Simulation summary

When unstrained Sb2Se3 (Pnma) is measured, the volume is 27.09 Å³/atom (diffraction). At the PBE+D3(BJ) level, Sb<sub>2</sub>Se<sub>3</sub> in Pnma, orthorhombic (+0.75% biaxial strain in the (100) plane) shows a volume per atom of 26.6 Å³/atom.

According to GGA-PBEsol, AlZr<sub>2</sub> in I4/mcm, tetragonal (-1% biaxial strain in the (001) plane) has a volume per atom of 20.2 Å³/atom.

According to Stillinger-Weber (force field), Zn2SSe in P3m1 has a Hill shear modulus of 34.32 GPa, an E<sub>VRH</sub> of 90.57 GPa, an elastic tensor component C<sub>11</sub> of 122.3 GPa, an elastic tensor component C<sub>12</sub> of 61.29 GPa, an elastic tensor component C<sub>13</sub> of 59.56 GPa and an elastic tensor component C<sub>33</sub> of 150.2 GPa.

According to GGA-PBEsol, Al<sub>2</sub>CaO<sub>6</sub>Zr in P4/mmm, tetragonal has an effective mass of electrons of 0.59 m0.

Experiment gives Fe2GeO4 (Fd-3m) a volume of 10.63 Å³/atom (diffraction). According to GGA-PBEsol, spinel Fe<sub>2</sub>GeO<sub>4</sub> (spins alternating (001) planes) has a volume per atom of 10.4 Å³/atom.

Experimentally, unstrained Cs2PtCl6 (Fm-3m) has an optical gap of 2.16 eV (powder). According to HSE06@PBE, vacancy-ordered double perovskite Cs2PtCl6 in Fm-3m (-0.75% biaxial strain in the (001) plane) has a computed energy band gap of 3.37 eV.

At the GGA-PBEsol level, Ag<sub>9</sub>In<sub>2</sub>Sn in P2/m, monoclinic shows a theoretical density of 10.21 g/cc, a mean nearest-neighbour distance of 2.905 angstrom and a conventional-cell β of 108.3 °.

At the LDA level, ScCdInO4 in R3m (at 2.5 GPa) shows a volume per atom of 13.0 Å³/atom.

At the PBE+D3(BJ) level, Ga2AlN3 in P63mc shows a formation energy per atom of -0.90 eV per atom.

Experiment gives unstrained Au (Fm-3m) a band gap of 0 eV (a metal, no gap). At the GGA-PBE level, Au (+4.5% biaxial strain in the (001) plane) shows a computed energy band gap of 0.00 eV.

At the GGA-PBEsol level, Cd<sub>2</sub>MgSe<sub>4</sub>Zn in P222<sub>1</sub>, orthorhombic shows a formation energy per atom of -0.74 eV per atom.

At the LDA level, RbCuScN2 in P-4m2 shows a volume per atom of 17.7 Å³/atom.